crystal & space group & functional & remark & result & experiment \\
\hline
monoclinic Li$_{6}$CoCrO$_{4}$F$_{4}$ & P2/m & r²SCAN+U & - & magnetic moment 0.00 μB per atom & - \\
ilmenite-type ZnGeO$_{3}$ & R$\bar{3}$ & TASK & - & computed difference between the minimum direct gap and the fundamental gap with the TASK functional 0.15 eV & - \\
tetragonal Th$_{2}$PoTe & P4/mmm & anisotropic Eliashberg theory in PBEsol & - & superconducting critical temperature T$_{c}$ (anisotropic Migdal–Eliashberg) 0.0 K & - \\
thortveitite-type Mg$_{2}$As$_{2}$O$_{7}$ & C2/m & an optimally tuned hybrid (PBE-based) & - & tuned percentage of short-range HF exchange 32.3 %; spread of the Wannier function used for tuning 0.84 Å² & - \\
Li2MnSn & Fm-3m & r2SCAN & - & E$_{form}$ -0.20 eV/atom & - \\
Na2CO3 & Pmmn & r²SCAN, of the electrons alone, at long wavelengths & - & RI 1.443; n$_{max}$ − n$_{min}$ 0.134 & Na2CO3 (C2/m): refractive index 1.5 (powder) \\
BaPdSb3 & Pm-3m & PBEsol & - & E$_{form}$ -0.33 eV/atom & - \\
trigonal SnSb & P$\bar{3}$m1 & vdW-DF-cx & - & volume 32.9 Å^3/atom & SnSb (Fm-3m): volume 28.79 Å³/atom (diffraction) \\
Nb3C2Se2 & R-3m & optB86b-vdW & - & magnetic moment 0.00 μB per atom & - \\
orthorhombic CsCuThSe$_{3}$ & Cmcm & r²SCAN+rVV10 & - & volume 30.1 Å^3/atom & - \\
tetragonal DyRh2Sn & I4/mmm & r2SCAN & 4f moments left out & magnetic moment 0.00 μB per atom & - \\
monoclinic ordered CuPSe$_{0.5}$S$_{0.5}$ & P2$_{1}$ & r2SCAN & - & static dielectric constant ε$_{0}$ 15.2 & - \\